Computed values

Crystal; Symmetry; Case; Theory; Remark; Result; measured
Co2NiSi6 (100); Immm; thickness t = 3.8 Å; PBE; -; surface energy 1.51 J/m²; -
WTiSiGe; Pmm2; -; AM05; -; density of states within about 0.4 eV of the Fermi level 0.470 states/eV per atom; -
willemite-II Si3N4; I-43d; -; PBEsol; -; volume 9.6 Å³ per atom; Si3N4 (P63/m): volume = 10.39 Å³/atom (200 K, diffraction)
GeSiCSn; R3m; -; PBE; -; volume 19.0 Å³ per atom; -
Ag3In; P-3m1; neutral Ag vacancy (next to 12 Ag), 36-atom cell; r2SCAN; -; density of states within about 0.4 eV of the Fermi level 0.277 states/eV per atom; -
GaSb; P3m1; neutral gallium vacancy defect (Vac_Ga), 36 atoms per supercell; PBEsol; -; "mean outward shift of the defect site's first shell of neighbours -0.318 Å; largest shift of a host atom 0.422 Å"; -
RuRhCo2 (110); P4/mmm; thickness t = 7.4 Å; optB88-vdW; -; calculated band gap 0.00 eV; -
ordered MoS1.5Se0.5; C2/m; 2D form, 2L; optB88-vdW; -; ionization potential 5.22 eV; -
P; Cmce; neutral lattice vacancy (Vac_P), vs. pure elements, 24 atoms/cell; MACE-MPA-0 (machine-learned potential); doubtful: it includes the strain energy of another functional's geometry; defect formation energy 1.02 eV; -
ordered Ga0.2Al0.8P0.6As0.4; Imm2; -; PET-MAD-S 1.6 (machine-learned potential); -; elastic Debye temperature 439.1 K; -
MgCl2; Pna2_1; -; PBEsol; doubtful; hole mass (harmonic mean over directions) 4.348 m_e; -
RuRh2CoAl4; P4mm; -; r2SCAN; -; density of states within about 0.4 eV of the Fermi level 0.301 states/eV per atom; -
ZrSSe; P-3m1; sheet, 2 layers; LDA; -; cleavage energy 0.24 J/m²; -
InGa2AsSb2; P3m1; -; rSCAN; -; density of states within about 0.4 eV of the Fermi level 0.058 states/eV per atom; -
SrTeO3; P21/m; -; PBEsol; -; volume 16.2 Å³ per atom; SrTeO3 (C2): volume = 17.89 Å³/atom (295 K, diffraction)
CdGeFe4O8; F-43m; -; MACE-MPA-0 (machine-learned potential); -; highest zone-centre vibration of the computed cell 644.4 cm⁻¹; -
TiGeSi; Fdd2; (100) surface, 6.2 Å film; PW91; -; density of states within about 0.2 eV of the Fermi level 0.797 states/eV per atom; -
CaCoNiAs2 (100); I-4m2; thickness t = 8.0 Å; PBEsol; -; surface energy 1.13 J/m²; -
MoS2; -; neutral Mo vacancy in a sheet, under +1.5% of biaxial strain in its plane, 36-atom cell, S-rich; PBE; doubtful: it includes the strain energy of another functional's geometry; defect formation energy 4.48 eV; -
Fe2Co2PtNi; Amm2; -; PET-OMat-S (machine-learned potential); -; energy of formation -0.07 eV per atom; -
Mg2ZnAs2P4; P-42m; -; r2SCAN; -; density of states within about 0.4 eV of the Fermi level 0.246 states/eV per atom; -
rock-salt HfN; -; -; r2SCAN; -; energy of formation -1.88 eV per atom; formation enthalpy = -1.938 eV/atom (298 K)
LiMnPO4; I-4; Cu substituting for Mn, 1 in 5; vdW-DF-cx; doubtful: the moment doesn't fit the electron count, so bands are partly filled on this k-mesh; "net spin moment of the cell 19.89 μB; largest spin moment on one atom 4.433 μB"; -
ordered CsPbCl1.5I0.5Br; Pmm2; -; PBEsol; -; mean electron mass 0.26 electron masses; -
ZrTa5C6; P-3m1; Sc substituting for Ta (site 3 of 3), 20% Sc; TPSS; -; density of states within about 0.4 eV of the Fermi level 0.263 states/eV per atom; -
PbSb2O6-type CaSb2O6; P-31m; -; PET-MAD-S 1.6 (machine-learned potential); -; volume 13.4 Å³ per atom; volume = 13.27 Å³/atom (294 K, diffraction)
half-Heusler NiMnSb; F-43m; (110) surface, 4.2 Å film; PBEsol; -; "density of states within about 0.2 eV of the Fermi level 0.679 states/eV per atom; largest spin moment on one atom 4.058 μB"; -
Cu; Fm-3m; (110) surface, 6.3 Å film; WC; doubtful; density of states within about 0.2 eV of the Fermi level 0.355 states/eV per atom; -
ordered Ge0.5Si0.5O2 (110); I4_1md; thickness t = 8.7 Å; HSE06@PBE; -; electron affinity 5.20 eV; -
BiInAsSb (11-20); R3m; thickness t = 6.2 Å; LDA; doubtful; density of states within about 0.2 eV of the Fermi level 0.517 states/eV per atom; -
hexagonal GeO2 (0001); -; thickness t = 7.6 Å; PBE+D3(BJ); doubtful: it includes the strain energy of another functional's geometry; surface energy 1.04 J/m²; -
GeSi2N4; Pm; aluminum-on-silicon substitution (Al_Si) (site 1 of 4), site fraction 1/12; r2SCAN; doubtful: the moment doesn't fit the electron count, so bands are partly filled on this k-mesh; "net spin moment of the cell 0.778 μB; largest spin moment on one atom 0.106 μB"; -